Computed values

PBEsol predicts that C(N) (site 2 of 2) in phenacite-type germanium nitride (on 1 of 16 sublattice sites) has a cell parameter a of 8.071 Å, a c lattice constant of 3.100 Å, an average bond length at the dopant site (3 nearest neighbors) of 1.891 Å and a per-atom volume change ΔV/V0 of 1.089 %.
r2SCAN+rVV10 gives a sheet of GeBi2Te4 [R-3m] (1 layer) an average nearest-neighbor distance ⟨dNN⟩ of 3.024 Å, a thickness excluding van der Waals radii of 11.02 Å and a cell parameter a of 4.323 Å.
LDA predicts that a neutral Sn vacancy in ZnSnPAs [P3m1] (36-atom cell) (remark: doubtful: the moment doesn't fit the electron count, so bands are partly filled on this k-mesh) has a net magnetic moment of the simulation cell (spin only) of 0.993 Bohr magnetons and a maximum site-projected spin moment of 0.525 Bohr magnetons.
HSE06@PBE gives the rutile-type silica(110) surface (11.9 Å thin film) a calculated E_gap of 6.07 eV. Experimentally, bulk SiO2 (P42/mnm) has an optical gap of 8.75 eV (single crystal, 290 K, optical absorption threshold).